First-principles data

rhombohedral germanium monoselenide, 2D sheet, 3 layers / PBEsol (remark: doubtful) / electron work function: 5.1 eV; vs measured: GeSe (Pnma): work function = 5.27 eV (photoemission)
cubic disodium sulfide (111) surface, 11.3 Å film / PBE / IP: 4.0 eV
PdNi [R-3m], (10-10) surface, 5.3 Å film / LDA / electron work function: 5.2 eV
MnZnTe2 [R3m] / PBEsol (remark: not the ground state) / magnetic moment: 1.2 μB/atom
chalcopyrite lithium indium ditelluride (110) surface, 9.2 Å film / HSE06 / EA: 3.7 eV
zinc-blende GaP [F-43m], (110) surface, 5.8 Å film / PBE / specific surface energy: 0.8 J/m²; vs measured: surface energy = 1.9 J/m² (zinc-blende, (110) face)
Nb1 O5 Ta1 [P2/m, monoclinic], neutral point defect V$_{Nb}$, 28-atom cell / PBEsol / mean outward displacement of first-shell atoms from the defect site: 0.149 Å / maximum host-atom displacement: 0.830 Å
Cl1 I1 Ni1 [R3m, rhombohedral], 2D sheet, 3 layers / PBE+D3(BJ) / cleavage energy E$_{cl}$: 0.3 J/m²
ordered Sc$_{0.5}$In$_{0.5}$N (110) surface [P4/mmm, tetragonal], 6.9 Å film / PBE / nearest-neighbor distance averaged over all atoms: 2.247 Å / slab thickness between the outermost nuclei: 4.680 Å / minimum nearest-neighbour distance: 2.184 Å
H-phase Ti$_2$AlN / PBE (remark: doubtful: it includes the strain energy of another functional's geometry) / formation energy: -1.3 eV per atom
ordered Ge$_{0.8}$Si$_{0.2}$ (001) surface [C2/m, monoclinic], 8.5 Å film, hydrogen-capped / rev-vdW-DF2 / IP: 4.6 eV
Sb2 Se1 Te2 [R3m, rhombohedral], 2D sheet, 2 layers / PBE+D3 (remark: doubtful) / IP: 4.4 eV
BaH2 [Pnma], (001) surface, 11.6 Å film / HSEsol / EA: 0.9 eV
In7 Pt3 [Im$\bar{3}$m, cubic], point defect Ag$_{In}$ (4-fold site), 1 in 28 / PBEsol (remark: doubtful) / DOS within ~0.4 eV of E$_F$: 0.276 states/eV per atom
Zr$_2$InC MAX phase / PBEsol / cell parameter a: 3.331 Å / cell parameter along the c axis: 14.93 Å; vs measured: a = 3.34, c = 14.91 Å (MAX phase)
Sc3InN4 [R-3m], neutral Sc vacancy (site 2 of 2), 32-atom cell, from the pure elements / PBEsol / formation enthalpy: 9.8 eV